DFT results

* Ge4SSeTe2 (C2/m, monoclinic): PET-OMat-S (machine-learned potential) volume 24.2 Å³/atom
* Ni3PtSiGe3 (Pm, monoclinic), uniaxial strain ∥ [001]: -0.8%: PBE volume 14.1 Å³/atom
* ordered Na0.5Li0.5Te (P63/mmc, hexagonal), -0.75% (0001) biaxial strain: MACE-MPA-0 (machine-learned potential) volume 28.2 Å³/atom
* pyrargyrite (silver thioantimonite): LDA volume 20.4 Å³/atom [measured: volume = 21.91 Å³/atom (diffraction)]
* ScPbPBr2 (P-6m2), at 1.5 GPa: LDA volume 31.5 Å³/atom
* B2 ruthenium aluminide, uniaxial strain ∥ [111]: +2%: r2SCAN volume 13.4 Å³/atom [measured: unstrained RuAl (Pm-3m): volume = 13.39 Å³/atom (diffraction)]
* potassium metaantimonate (Pnma, orthorhombic), +2.4% (100) biaxial strain: PBEsol volume 13.1 Å³/atom [measured: unstrained KSbO3 (R-3): volume = 15.11 Å³/atom (diffraction)]
* VMoCo2Sb4 (P-6m2, hexagonal): PW91 volume 18.8 Å³/atom
* barium nickel tungstate (Fm-3m, cubic): PBEsol volume 12.9 Å³/atom [measured: volume = 13.12 Å³/atom (diffraction)]
* SnCdSSe (R3m): PBE volume 24.2 Å³/atom
* TiTa5Ru6 (P2/m): PET-OMAD-S (machine-learned potential) volume 15.2 Å³/atom
* Zr2Hf2CN3 (R3m, rhombohedral), uniaxial strain ∥ [0001]: +1%: PBEsol volume 11.9 Å³/atom
* delta-MoN (P63mc): optB88-vdW volume 10.2 Å³/atom [measured: volume = 10.01 Å³/atom (diffraction)]
* TiSnBa2O6 (P4/mmm, tetragonal), uniaxial strain ∥ [100]: -0.5%: PBE volume 14.1 Å³/atom
* cubic aluminum nitride (F-43m, cubic): PBE volume 10.7 Å³/atom [measured: AlN (P63mc): volume = 10.43 Å³/atom (diffraction)]
* Ti3NiSi4 (Pm), +1% uniaxial strain along [010]: LDA volume 13.5 Å³/atom
* Ge2SiC (P3m1, trigonal), 16 GPa: LDA volume 15.1 Å³/atom
* PdHfS4 (P2/m, monoclinic): r2SCAN+rVV10 volume 20.5 Å³/atom
* wurtzite magnesium telluride (P63mc, hexagonal), -1.5% (0001) biaxial strain: PBEsol volume 32.9 Å³/atom [measured: unstrained MgTe (P63mc): volume = 33.00 Å³/atom (diffraction)]
* ordered Ge0.5Si0.5O2 (C2, monoclinic), +2.4% (001) biaxial strain: MACE-MPA-0 (machine-learned potential) volume 17.3 Å³/atom
* NbTaSiGe (Pmm2, orthorhombic): CHGNet 0.3.0 (machine-learned potential) (remark: doubtful: it relaxed to a cell whose proportions differ from the given one's by over 8%) volume 16.8 Å³/atom
* ordered Mg0.5Zn0.5O (Cm, monoclinic), -1% (100) biaxial strain: PBEsol volume 11.7 Å³/atom
* MoCo2Al (Fm-3m): LDA volume 11.9 Å³/atom
* monoclinic zirconia: rigid-ion Morse (force field) volume 11.8 Å³/atom [measured: volume = 11.72 Å³/atom (diffraction)]
* cobalt diarsenide (Pa-3, cubic): optB88-vdW volume 16.4 Å³/atom [measured: CoAs2 (P21/c): volume = 15.42 Å³/atom (diffraction)]
* clinoenstatite (MgSiO3) (P21/c), -1.6% biaxial strain in the (010) plane: PBEsol volume 10.2 Å³/atom [measured: unstrained MgSiO3 (P21/c): volume = 10.41 Å³/atom (diffraction)]
* W3O5Se4 (Amm2, orthorhombic), 1 GPa: rev-vdW-DF2 volume 21.7 Å³/atom
* Pb3Ge3WO12 (R3, rhombohedral), +1% (0001) biaxial strain: PBEsol volume 17.3 Å³/atom
* CoMo2 (Fm-3m, cubic), 8 GPa: PET-OMAD-S (machine-learned potential) volume 14.7 Å³/atom
* CuSn2CdO4 (P4mm, tetragonal), 2 GPa: rev-vdW-DF2 volume 15.4 Å³/atom
* V2HgP4O14 (P-1, triclinic): PBE volume 12.9 Å³/atom [measured: volume = 12.29 Å³/atom (diffraction)]
* AuAgCo2 (P-6m2, hexagonal): MACE-MPA-0 (machine-learned potential) volume 14.8 Å³/atom